First-principles data

Calculations on ThCuSbO (P4/nmm) with DFT (r2SCAN) yield a volume per atom of 18.8 Å^3/atom.

Calculations on CuNb$_2$Sb$_3$ (P$\bar{4}$m2, No. 115) with hybrid DFT (HSE06) yield a volume per atom of 19.5 Å^3/atom.

With vdW-DF2, we obtain for C6H2B2Cl2O4 (P-1) (at 2 GPa) a volume per atom of 11.9 Å^3/atom. In experiments on C6H2B2Cl2O4 (P-1) at ambient pressure, the volume is 13.04 Å³/atom (100 K, diffraction).

With PET-OMat-S+D3(BJ) (machine-learned potential), we obtain for C$_4$H$_8$CuN$_2$O$_4$ (P2$_1$/c, No. 14) (external pressure of 6 GPa) a volume per atom of 6.9 Å^3/atom. Experimentally, C4H8CuN2O4 (P21/c) at ambient pressure has a volume of 8.43 Å³/atom (298 K, diffraction).